## GeSiN2O (Cc), +2% uniaxial strain along [010]
BLYP results
CBM effective mass: 0.50 mₑ

## PbCdTe2 (R3m)
DFT-PBE results
remark: doubtful
CBM effective mass: 0.21 mₑ

## Mg4Se3Te (P3m1, No. 156)
DFT-PBE results
CBM effective mass: 0.20 mₑ

## ZrSnS2Se2 (P3m1)
DFT (LDA) results
remark: doubtful: the gap is so narrow that the bands may be inverted
CBM effective mass: 0.38 mₑ

## GaBAl2N4 (P3m1, No. 156)
DFT (LDA) results
CBM effective mass: 0.42 mₑ

## InTlClBr (P4mm, No. 99)
DFT-r2SCAN results
remark: doubtful
CBM effective mass: 0.19 mₑ

## GaInZn3O6 (R3m, No. 160)
DFT (LDA) results
CBM effective mass: 0.16 mₑ
experiment: GaInZn3O6 (R-3m): electron mass = 0.2 m_e (Seebeck coefficient against carrier density)

## ZrSrO2I2 (P4mm, No. 99)
PBE+D3(BJ) results
CBM effective mass: 0.72 mₑ

## LuGa3O6 (Cm, No. 8)
DFT-PBEsol results
CBM effective mass: 0.27 mₑ

## hafnium silicate (Ima2, No. 46), [100] axis strained uniaxially by +0.5%
DFT-PBE results
CBM effective mass: 0.79 mₑ

## Nb2LiKO6 (R3, No. 146)
optB88-vdW results
CBM effective mass: 1.41 mₑ

## Li2HOCl (Pnma, No. 62)
LAK results
CBM effective mass: 0.57 mₑ

## Ga2AlN3 (P3m1), +3% biaxial strain in the (0001) plane
DFT-PBE results
CBM effective mass: 0.17 mₑ

## HfSiC2 (R3m, No. 160)
TPSS results
remark: doubtful
CBM effective mass: 0.44 mₑ

## Zn2STe (P-4m2, No. 115)
GLLB-SC results
CBM effective mass: 0.14 mₑ

## InAl2YN4 (P2/m, No. 10)
DFT-PBEsol results
CBM effective mass: 0.31 mₑ

## Cd3ZnSe4 (P-43m, No. 215)
AM05 results
CBM effective mass: 0.06 mₑ

## Sn2Zr2S7Se (P3m1, No. 156)
r2SCAN+D3(BJ) results
CBM effective mass: 0.63 mₑ

## germanium monosulfide, sheet, ΔL/L0 = +1.6% along the in-plane direction orthogonal to a shortest lattice vector, other dimensions clamped
DFT-PBEsol results
CBM effective mass: 0.19 mₑ

## WMo3S4Se4 (P3m1), +3.6% shear strain between [11-20] and [1-100]
rev-vdW-DF2 results
remark: doubtful: the gap is so narrow that the bands may be inverted
CBM effective mass: 0.64 mₑ

## ZnMgSi2N4 (Pc, No. 7), [010] axis strained uniaxially by +2.4%
DFT-PBEsol results
CBM effective mass: 0.33 mₑ

## T1-phase NaNbO3 (Cmcm)
MS2 results
remark: doubtful
CBM effective mass: 0.45 mₑ

## CdMgTe2 (R3m, No. 160)
optB88-vdW results
CBM effective mass: 0.14 mₑ

## HfSSe (C2/m, No. 12), under +2.4% shear between [010] and [100]
optB86b-vdW results
CBM effective mass: 0.41 mₑ

## GeSi2N4 (Cc, No. 9), -3% axial strain along [001] at fixed cross-section
PBE+D3(BJ) results
CBM effective mass: 0.76 mₑ

## tetragonal Ruddlesden-Popper Hf2Sr3O7, [110] axis strained uniaxially by +1.2%
DFT-PBE results
CBM effective mass: 0.52 mₑ

## MgCdSn2O6 (Cm), -1% uniaxial strain along [100]
DFT-PBE results
CBM effective mass: 0.23 mₑ

## Ti2ZrSr3O9 (Cmmm, No. 65), (001) plane strained biaxially by -0.75%
DFT-r2SCAN results
CBM effective mass: 0.66 mₑ

## ZrSi3C4 (P3m1, No. 156)
DFT-PBE results
CBM effective mass: 0.65 mₑ

## ZnMgTe2 (P3m1, No. 156), (0001) plane strained biaxially by -1.2%
DFT (LDA) results
CBM effective mass: 0.12 mₑ

## SnGeO2 (Cmc21)
rev-vdW-DF2 results
CBM effective mass: 0.43 mₑ

## YInAlN3 (Imm2)
DFT-PBE results
CBM effective mass: 0.15 mₑ